Calculated properties

rhombohedral Al2In3P4Sb (space group R3m, #160) (+4.5% biaxial strain in the (0001) plane) was studied in optB86b-vdW, where its density of states N(E) averaged over approximately E_F ± 0.2 eV equals 0.034 states/eV per atom. Within r2SCAN+SOC, Y3Zn2Ga (space group C2/m) is found to have a mean atomic volume of 22.7 Å³ per atom. Experiment gives unstrained HfN (fcc, Fm-3m) a resistivity of 33 μΩ cm. Within DFT-PBEsol, rocksalt HfN (+1.6% uniaxial strain along [111]) is found to have a ρ(300 K) of 11.5 μΩ cm. In the lab, K2ThCu2S4 (C2/m) at ambient pressure shows a band gap of 2.17 eV (optical measurement). Within HISS, monoclinic K2ThCu2S4 (potassium thorium copper sulfide) (space group C2/m, #12) (at 4.5 GPa) is found to have a calculated direct band gap of 2.180 eV.